{"compound": "LuAuSn", "space_group": "F-43m", "experimental value": "volume = 23.58 Å³/atom (diffraction)", "method": "PBEsol", "average volume per atom [Å³/atom]": 23.5}